How well do first-principles methods describe alpha-NaAlH4?

Lattice constant a. Calculations give 4.956 Å with r2SCAN, 4.917 Å with PBEsol, 4.977 Å with HSE06 and 4.998 Å with PBE. In the lab it is 5.024 Å (scheelite type), 5.021 Å (diffraction) and 4.98 Å (tetragonal, powder, 8 K, neutron diffraction).

Lattice constant c. Calculations give 10.75 Å with PBEsol, 11.1 Å with PBE, 11.05 Å with HSE06 and 11.04 Å with r2SCAN. Experiment gives 11.15 Å (tetragonal, powder, 8 K, neutron diffraction) and 11.353 Å (scheelite type).

Highest zone-center phonon (calculated without LO-TO splitting). Calculations give 1754 cm⁻¹ with PBE, 1773 cm⁻¹ with PBEsol+D3(BJ), 1810 cm⁻¹ with HSE06, 1830 cm⁻¹ with PET-MAD-S 1.6 (machine-learned potential), 1814 cm⁻¹ with r2SCAN and 1749 cm⁻¹ with PBEsol. Measurements give 1762 cm⁻¹ (Raman).

Density. Calculations give 1.35 g/cm³ with r²SCAN+rVV10, 1.32 g/cm³ with r2SCAN, 1.31 g/cm³ with rev-vdW-DF2, 1.28 g/cm³ with PBE, 1.38 g/cm³ with PBEsol, 1.32 g/cm³ with optB86b-vdW and 1.31 g/cm³ with HSE06. Experiment gives 1.28 g/cm³ (tetragonal).

Formation energy. Calculations give -0.208 eV/atom with r2SCAN, -0.175 eV/atom with HSE06, -0.218 eV/atom with r²SCAN+D3(BJ)-ATM, -0.136 eV/atom with PBE, -0.139 eV/atom with PET-OMAD-S (machine-learned potential), -0.22 eV/atom with r²SCAN+rVV10, -0.191 eV/atom with rev-vdW-DF2, -0.199 eV/atom with optB86b-vdW and -0.145 eV/atom with PBEsol. Measurements give -115.5 kJ/mol, or -0.1995 eV/atom (formation enthalpy, 298 K), -27 kcal/mol, or -0.195 eV/atom (formation enthalpy, 298 K, crystalline), -114 kJ/mol, or -0.197 eV/atom (formation enthalpy, 298.15 K) and -116 kJ/mol, or -0.201 eV per atom (formation enthalpy).

Volume. Calculations give 10.99 Å³/atom with r²SCAN+D3(BJ)-ATM, 11.63 Å³/atom with PBE, 10.99 Å³/atom with PET-OMAD-S (machine-learned potential), 11.3 Å³/atom with r2SCAN, 11.35 Å³/atom with optB86b-vdW, 11.42 Å³/atom with HSE06, 11.37 Å³/atom with PET-MAD-S 1.6 (machine-learned potential), 10.98 Å³/atom with r²SCAN+rVV10, 10.83 Å³/atom with PBEsol, 10.81 Å³/atom with PBE+D3(BJ), 11.15 Å³/atom with PBE+D3, 11.37 Å³/atom with rev-vdW-DF2 and 10.27 Å³/atom with PBEsol+D3(BJ). Experiment gives 11.92 Å³/atom (diffraction).